| formula | symmetry | case | functional | remark | result | expt. |
|---|---|---|---|---|---|---|
| Al₈P₃As₂Sb₃ | P3m1, #156 | neutral As-on-Sb antisite defect (site 1 of 3), 48-atom supercell, elemental reference states | LDA | - | E_f -0.86 eV | - |
| elemental iron | - | (0001) slab, thickness ~10 Å, Ru replacing the outermost Fe atoms | PBE | - | calculated band gap 0.00 eV | - |
| HfGeSiN₄ | Cc, #9 | - | PBEsol | - | maximum zone-centre vibrational frequency of the computational cell 886.2 cm^-1; hole effective mass m_h* harmonically averaged over directions 1.453 m_e | - |
| Au₃Cd₂ | C2/m, #12 | - | PBEsol | - | shortest interatomic distance 2.877 Å | - |
| rock-salt vanadium(II) oxide | Fm3̄m, #225 | - | PET-MAD-S 1.6 (machine-learned potential) | - | volume per atom 9.0 Å³ per atom | volume 8.74 Å³/atom (diffraction) |
| NaLi₂Sc₃N₃Cl₃(0 1 0) surface | Cm, #8 | 15.0 Å thick | HSEsol | - | IP 5.59 eV | - |
| Cd₄Se₃S | P4̄3m, #215 | - | PBEsol | - | maximum zone-centre vibrational frequency of the computational cell 256.3 cm^-1; alloy formation enthalpy from the F4̄3m parent compounds CdS and CdSe 4.231 meV per atom | - |
| GaAlO₃(101̄1) surface | R3̄, #148 | 4.0 Å thick | PBEsol | - | IP 6.22 eV | - |
| SnSi3 | R3m | P substituting for Si (next to 3 Si and 1 Sn), 1 in 21 | rev-vdW-DF2 | - | calculated E_gap (HOMO-LUMO) 0.000 eV | - |
| GaAlSb₂ | Cm, #8 | - | PET-OMat-S (machine-learned potential) | without LO-TO splitting | highest Γ-point phonon frequency 220 cm^-1 | - |
| WC-type vanadium(III) nitride | - | - | PBEsol | - | heat of formation -1.41 eV/atom | VN (fcc, Fm-3m): formation enthalpy -217.1 kJ/mol |
| indium(II) telluride | R3m, #160 | - | PBE+D3(BJ) | doubtful: the gap is so narrow that the bands may be inverted | hole effective mass m_h* harmonically averaged over directions 0.083 m_e | InTe (tetragonal, I4/mcm): hole mass 0.26 m_e |